Simulation summary

With PET-MAD-S 1.6 (machine-learned potential), we obtain for cubic barium dichloride a volume per atom of 32.9 Å3/atom. As measured, BaCl2 (Fm-3m) has a volume of 32.95 Å³/atom (diffraction).
Calculations on a (10-10)-oriented slab of PtCuSn2 (around 11 angstroms thick, outermost tin swapped out for lead) with DFT (LDA) yield an average nearest-neighbor distance of 2.621 angstrom, a vertical distance between the top and bottom atoms of 9.461 angstrom and a distance from a substituted site to the nearest host atom in the film of 2.733 angstrom.
Calculations on a sheet of alpha-SnO (P4/nmm) (2 layers) with r2SCAN+rVV10 yield an E_vac − E_VBM of 4.70 eV. As measured, SnO (P4/nmm) has an ionisation energy of 4.65 eV (film, p-type, measured in air, photoelectron spectroscopy in air).
Calculations on orthorhombic ordered PdGe0.5Si0.5 (Pmn2_1, #31) with PET-OMat-S (machine-learned potential) yield a lowest zone-center optical phonon frequency (negative if imaginary) of 82.65 cm^-1.